In experiments on C22H12N2O2S (P-1) at ambient pressure, the volume is 10.21 Å³/atom (173 K, diffraction). SevenNet-l3i5+D3(BJ) (machine-learned potential) gives C22H12N2O2S [P-1] (at 1 GPa) (remark: doubtful: it relaxed to a cell whose proportions differ from the given one's by over 8%) an atomic volume of 8.6 Å³ per atom.
SevenNet-l3i5 (machine-learned potential) gives BaCuO₂ (barium copper oxide) [Cmmm, #65] an atomic volume of 15.9 Å³ per atom.
PBEsol predicts that intermetallic Rb₂KAu₃Bi₂ [R3̄m, #166] has an atomic volume of 32.2 Å³ per atom.
WC predicts that SrBF₅ [Pmn2₁, #31] has an atomic volume of 11.7 Å³ per atom.
PBEsol+D3(BJ) gives ZnSnN₂ (zinc tin nitride) [R3m, #160] an atomic volume of 13.2 Å³ per atom.
r2SCAN predicts that GeSiO₄ [P4̄2₁m, #113] (-0.8% isotropic strain within the (001) plane) has an atomic volume of 8.5 Å³ per atom.
Experimentally, C6H16Cu2N2O12 (P-1) at ambient pressure has a volume of 9.22 Å³/atom (293 K, diffraction). HSE06+D3(BJ) gives C₆H₁₆Cu₂N₂O₁₂ [P1̄, #2] (1.5 GPa) an atomic volume of 8.5 Å³ per atom.
PBEsol gives intermetallic Fe₂PdCo₆ [C2/m, #12] an atomic volume of 11.1 Å³ per atom.